PBEsol run on NiCu [C2] finished: volume = 10.8 Å3/atom
r2SCAN run on Ga2AlN2P [Imm2], under biaxial strain of +0.5% in the (010) plane finished: volume = 13.8 Å3/atom
r2SCAN run on RbLiRhF6 [P312] finished: volume = 16.2 Å3/atom
PBEsol run on NaAg3HfTe4 [P-43m] finished: volume = 31.2 Å3/atom
SevenNet-0 (machine-learned potential) run on TiCoNi2 [P4/mmm] finished: volume = 11.7 Å3/atom
r2SCAN run on Sr3CaAg8 [C2], at 0.5 GPa finished: volume = 24.7 Å3/atom
r2SCAN run on ScInPbCl6 [P312] finished: volume = 31.7 Å3/atom
HSE06 run on Mg4SSe3 [Amm2], under biaxial strain of +1.2% in the (001) plane finished: volume = 25.5 Å3/atom
HSE06+D3 run on C4H9N5 [C2/c] finished: volume = 8.5 Å3/atom [measured: volume = 8.69 Å³/atom (150 K, diffraction)]
TM run on Fe3Ir [P4/mmm], under biaxial strain of +3.6% in the (001) plane finished: volume = 12.8 Å3/atom
r2SCAN run on Hf2FeCoNi2GaAl [Pmm2] finished: volume = 13.7 Å3/atom
r2SCAN run on In3Ga3P5As [P3m1], -1% [1-100] uniaxial strain finished: volume = 23.3 Å3/atom